## Föppl-structure LiO, -4.5% biaxial strain parallel to (10-10)
DFT (PBEsol) results
theoretical bandgap energy: 2.25 eV
expt.: unstrained LiO (P63/mmc): optical gap = 3.0 eV (powder, 295 K, UV/Vis diffuse reflectance)

## IrSc2Mg [#123]
DFT-LDA results
theoretical bandgap energy: 0.00 eV

## Al2Ta [#62]
r2SCAN meta-GGA results
theoretical bandgap energy: 0.00 eV

## Cu2AgCo9 [#2], -1.5% biaxial strain parallel to (001)
r2SCAN meta-GGA results
theoretical bandgap energy: 0.00 eV